TaRu3 [I4/mmm], on the lattice of TaAl3
functional: OFR2
density of states within about 0.2 eV of the Fermi level: 1.241 states/eV per atom
mean Fermi velocity: 3.640 10⁵ m/s

chalcopyrite silver indium telluride, under biaxial strain of +1% in the (100) plane, other dimensions fixed
functional: HSEsol
calculated band gap: 0.83 eV
experimental value: unstrained AgInTe2 (I-42d): band gap 0.93 eV

BeCd6S7 [R3m]
functional: DFT (r2SCAN)
hole mass (harmonic mean over directions): 0.509 m_e

tetragonal V2RhPt [P4/mmm]
functional: PET-OMat-S (machine-learned potential)
volume: 14.0 Å³/atom

tetragonal Ir4Rh5Ni [P4/mmm], [001] axis strained uniaxially by -1%
functional: MACE-MPA-0 (machine-learned potential)
volume: 13.9 Å³/atom

orthorhombic C7BrF4N [Pna21]
functional: HSE06+D3
calculated smallest direct gap: 4.441 eV

TaPt2Pd [Pmmn], -1.6% biaxial strain in the (001) plane
functional: DFT (r2SCAN)
lattice constant a: 4.503 Å
lattice constant b: 5.471 Å
lattice constant c: 4.940 Å
density: 18.49 g/cm³
mean distance to the nearest neighbour: 2.732 Å
shortest distance from Ta to its first shell of neighbours: 2.736 Å

tetragonal HfSi5N8 [I-4], under biaxial strain of +3% in the (001) plane, other dimensions fixed
functional: PET-OMat-S (machine-learned potential)
energy relative to the unstrained cell: 29.29 meV/atom
mean in-plane stress, positive in tension: 13.81 GPa

CdSn3Se2Te2 [R3m]
functional: DFT (LDA)
remark: doubtful: it includes the strain energy of another functional's geometry
formation energy: -0.37 eV/atom

monoclinic Ir4Mn [C2/m], under an applied pressure of 8 GPa
functional: DFT (r2SCAN)
density of states within about 0.4 eV of the Fermi level: 0.775 states/eV per atom
largest spin moment on one atom: 3.459 μB

Fe2As2O7 [P21/c], on the lattice of Fe2P2O7
functional: DFT-PBEsol
mean distance to the nearest neighbour: 1.740 Å
mean distance from the As site to its 4 nearest neighbours: 1.704 Å

monoclinic InAl7As7Bi [Cm]
functional: hybrid DFT (HSE06)
mean distance from the Bi site to its 4 nearest neighbours: 2.711 Å

tetragonal BaAlTe2F [P4/mmm]
functional: PET-MAD-S 1.6 (machine-learned potential)
elastic constant C44: 38.16 GPa
Poisson's ratio (Hill average): 0.227
longitudinal speed of sound in a polycrystal: 4.209 km/s
transverse speed of sound in a polycrystal: 2.502 km/s
elastic Debye temperature: 278.3 K

hexagonal CdAuSb [P63mc], at the lattice parameters of MgAuSb
functional: hybrid DFT (HSE06)
calculated band gap: 0.00 eV

trigonal LaAgSeSO8 [P3m1]
functional: SCAN
remark: doubtful: it includes the strain energy of another functional's geometry
formation energy: -1.69 eV/atom

CdI2-type SiS2 [P-3m1]
functional: r2SCAN+D3(BJ)
density: 2.818 g/cm³
mean distance to the nearest neighbour: 2.301 Å
lattice constant a: 3.275 Å
lattice constant c: 5.850 Å
shortest distance from Si to another atom: 2.301 Å
experimental value: SiS2 (Ibam): density 2020 kg/m³ (298 K)

rhombohedral PbLaBiZrO6 [R3]
functional: SevenNet-0 (machine-learned potential)
bulk modulus: 64 GPa

tetragonal platinum(II) sulfide [P42/m]
functional: sX-LDA
calculated band gap: 1.09 eV
experimental value: PtS (P42/mmc): optical gap 0.8 eV (300 K, direct)

TiFe2Sn [P4/mmm]
functional: MACE-MPA-0 (machine-learned potential)
formation energy: -0.14 eV/atom

NbS [P-6m2], +2.25% biaxial strain in the (0001) plane
functional: PET-OMat-S (machine-learned potential)
volume: 16.3 Å³/atom
experimental value: unstrained NbS (P-6m2): volume 15.55 Å³/atom (diffraction)

NiCo6Ge [P-6m2], +0.75% biaxial strain in the (0001) plane
functional: SevenNet-l3i5 (machine-learned potential)
energy relative to the unstrained cell: 1.373 meV/atom
mean in-plane stress, positive in tension: 2.586 GPa

W3MoS8 [Imm2], at 8 GPa
functional: r2SCAN+D3(BJ)
longest distance from W to its first shell of neighbours: 2.383 Å
change in volume: -9.842 %

CuAsN2 [I-42d]
functional: PET-OMAD-S (machine-learned potential)
formation energy: 0.40 eV/atom

tetragonal Tl2CdGeS4 [I-42m]
functional: TM
calculated band gap: 0.96 eV

tetragonal La4BiS7 [P-4m2], under an applied pressure of 2 GPa
functional: DFT (r2SCAN)
volume: 23.6 Å³/atom

rhombohedral CuInSi2O6 [R3]
functional: MACE-MPA-0 (machine-learned potential)
elastic constant C44: 36.23 GPa
Poisson's ratio (Hill average): 0.318
longitudinal speed of sound in a polycrystal: 6.920 km/s
transverse speed of sound in a polycrystal: 3.574 km/s
elastic Debye temperature: 548.7 K

monoclinic Ti2WAl2 [C2/m], under biaxial strain of +2.4% in the (001) plane, other dimensions fixed
functional: EAM (force field)
remark: doubtful: it relaxed to a cell whose proportions differ from the given one's by over 8%
energy relative to the unstrained cell: 13.22 meV/atom
mean in-plane stress, positive in tension: 4.934 GPa

rhombohedral BaPdAuGa [R3m]
functional: DFT-PBEsol
remark: without LO-TO splitting
highest zone-center phonon frequency: 186 cm-1

orthorhombic CaInI3 [Cmcm]
functional: DD-r2SCANH
calculated smallest direct gap: 4.369 eV

monoclinic C11H7N [P21], under an applied pressure of 1.5 GPa
functional: HSE06+D3
longest distance from N to its first shell of neighbours: 1.157 Å
change in volume: -10.39 %

hexagonal PtAs [P63/mmc]
functional: PET-OMat-S (machine-learned potential)
formation energy: -0.24 eV/atom

AlB2-type PuB2 [P6/mmm], +3% uniaxial strain along [0001], other dimensions held
functional: DFT-PBEsol
remark: not the ground state
mean distance to the nearest neighbour: 2.102 Å
shortest distance from Pu to its first shell of neighbours: 2.711 Å
longest distance from Pu to its first shell of neighbours: 2.711 Å